Formula	Space group	System	Functional	Remark	ω_max(Γ) [1/cm]	lab value
TiMoAlC	P-3m1, no. 164	+3% biaxial strain in the (0001) plane	r²SCAN+rVV10	without LO-TO splitting	613	-
HfO2	P42/mnm	on the lattice of VO2	DFT (r2SCAN)	without LO-TO splitting	1130	unstrained HfO2 (P21/c): highest zone-centre phonon 773 cm⁻¹ (Raman scattering)
B2 CoFe	Pm-3m	at 1.5 GPa	DFT (LDA)	without LO-TO splitting	239	-
Pd2NiSi6	I4/mmm, no. 139	-	DFT (PBEsol)	without LO-TO splitting	355	-